Simulation summary

## orthorhombic Ta₃NbC₄ in Pmmm, #47
PBEsol results
volume: 10.9 Å³ per atom

## orthorhombic Zr₄HfO₁₀ in Immm, #71
r2SCAN results
density: 7.114 g/cm³
mean distance to the nearest neighbour: 2.197 Å
lattice constant a: 3.594 Å
lattice constant b: 5.083 Å
lattice constant c: 17.97 Å
mean distance from the Hf site to its 8 nearest neighbours: 2.193 Å

## monoclinic TaPt₄S₁₀ in C2/m, #12, -3% biaxial strain parallel to (100), zero out-of-plane strain
PBE+D3(BJ) results
remark: doubtful
density of states within about 0.4 eV of the Fermi level: 0.258 states/eV per atom

## cubic ScGa₃N₄ in Pm3̄m, #221
GFN1-xTB (tight binding) results
lowest optical phonon at the zone centre (negative if imaginary): 104.5 cm⁻¹

## CoBrCl, sheet, biaxial in-plane strain ε = +0.5%
PBEsol results
magnetic moment: 1.00 μB per atom

## Sr2HfTiO6 in P4/mmm
SevenNet-l3i5 (machine-learned potential) results
volume: 13.3 Å³ per atom

## hawleyite (cadmium sulfide)
PBEsol results
lattice constant a: 5.817 Å
density: 4.875 g/cm³
mean distance to the nearest neighbour: 2.519 Å
shortest distance from S to its first shell of neighbours: 2.519 Å
longest distance from S to its first shell of neighbours: 2.519 Å
experimental value: a = 5.82 Å (cubic, X-ray diffraction), density = 4.82 g/cm³ (cubic)

## rock-salt TaC in Fm-3m
PBEsol results
density: 14.62 g/cm³
mean distance to the nearest neighbour: 2.221 Å
lattice constant a: 4.442 Å
mean distance from the Ta site to its 6 nearest neighbours: 2.221 Å
experimental value: density = 14.48 g/cm³ (theoretical density), a = 4.455 Å (face-centred cubic)

## trigonal PbZnI₄ in P3m1, #156, biaxial ε∥ = -1.2%, (0001) plane
PBE+D3(BJ) results
volume: 35.4 Å³ per atom

## tetragonal hafnium oxide, +3% strain applied along the [001] axis
PBEsol results
energy relative to the unstrained cell: 8.406 meV/atom
uniaxial stress, positive in tension: 8.266 GPa

## cubic Mg₃ZnO₄ in Pm3̄m, #221, +2% biaxial strain parallel to (001), zero out-of-plane strain
LDA results
energy relative to the unstrained cell: 8.956 meV/atom
mean in-plane stress, positive in tension: 7.246 GPa

## hexagonal dicobalt silicide in P6₃/mmc, #194
vdW-DF-cx results
density of states within about 0.2 eV of the Fermi level: 0.894 states/eV per atom

## Ca3In2Sb4 in Pnnm
SevenNet-0 (machine-learned potential) results
lowest optical phonon at the zone centre (negative if imaginary): 11.76 cm⁻¹

## tetragonal GeSi₄C₅ in I4̄, #82, -3% strain applied along the [110] axis
PBEsol results
lattice constant c: 4.451 Å
density: 3.871 g/cm³
mean distance to the nearest neighbour: 1.882 Å
shortest distance from C to its first shell of neighbours: 1.870 Å
longest distance from C to its first shell of neighbours: 1.975 Å
mean transverse strain: 0.665 %

## InGa3AlN5 in Cm, +2% uniaxial strain along [100]
GFN1-xTB (tight binding) results
energy relative to the unstrained cell: 2.379 meV/atom
uniaxial stress, positive in tension: 2.799 GPa

## monoclinic GaAl₂As₂Sb in Cm, #8
PBE results
formation energy: -0.33 eV per atom

## cubic technetium trioxide in Pm3̄m, #221
PBEsol results
calculated band gap: 0.00 eV

## trigonal Sn₂CdS₃ in P3̄m1, #164, in the Sn₂GeS₃ lattice
PBEsol results
calculated band gap: 0.00 eV

## orthorhombic W₂CoNi in Pmmm, #47, biaxial ε∥ = +0.75%, (001) plane
PW91 results
density of states within about 0.2 eV of the Fermi level: 0.742 states/eV per atom
mean Fermi velocity: 3.708 10⁵ m/s

## YN in P-6m2
PBE results
volume: 14.9 Å³ per atom
experimental value: YN (Fm-3m): volume = 14.50 Å³/atom (diffraction)

## orthorhombic PtNiSi₂ in Pmc2₁, #26, biaxial ε∥ = -1.5%, (001) plane
PBE results
lattice constant a: 3.423 Å
lattice constant b: 5.773 Å
lattice constant c: 5.482 Å
density: 9.502 g/cm³
mean distance to the nearest neighbour: 2.323 Å
shortest distance from Si to its first shell of neighbours: 2.297 Å

## Ge11Si in Cm
SevenNet-0 (machine-learned potential) results
formation energy: -0.01 eV per atom

## tetragonal CaNi₂Ge₂ in I4/mmm, #139
LDA results
formation energy: -0.63 eV per atom

## rhombohedral ZnCdGaAl₃O₈ in R3m, #160
PBEsol results
volume: 10.2 Å³ per atom

## trigonal HfZr₂CN₂ in P3m1, #156
PBE results
remark: without LO-TO splitting
highest zone-center phonon: 592 cm⁻¹

## tetragonal EuAg₂O₂ in I4₁/amd, #141
PBE+U results
lattice constant a: 5.710 Å
lattice constant c: 10.60 Å

## B2 NiAl in Pm-3m
r2SCAN results
density of states within about 0.2 eV of the Fermi level: 0.401 states/eV per atom
mean Fermi velocity: 7.551 10⁵ m/s
energy relative to the CuPt type structure: -275.1 meV/atom

## tetragonal In₅Sc₃N₈ in P4̄, #81
SevenNet-l3i5 (machine-learned potential) results
bulk modulus: 126 GPa

## Al3As2Sb in I-4m2
PBE+D3(BJ) results
formation energy: -0.28 eV per atom

## trigonal Te in P3121, -0.75% uniaxial strain along [11-20]
PBE+D3(BJ) results
lattice constant a: 4.296 Å
lattice constant c: 5.971 Å
density: 6.693 g/cm³
mean distance to the nearest neighbour: 2.937 Å
shortest distance from Te to its first shell of neighbours: 2.936 Å
longest distance from Te to its first shell of neighbours: 2.938 Å
experimental value: unstrained Te (hexagonal (A8), P3121): a = 4.457, c = 5.929 Å (293 K); unstrained Te (hexagonal-rhombohedral, metallic, P3121): density = 6.24 g/cm³

## Pb2SnS2Se in Imm2
rSCAN results
remark: doubtful: it includes the strain energy of another functional's geometry
formation energy: -0.58 eV per atom

## rocksalt cadmium telluride in Fm3̄m, #225
PBE results
remark: doubtful
volume: 28.5 Å³ per atom
experimental value: CdTe (F-43m): volume = 34.01 Å³/atom (diffraction)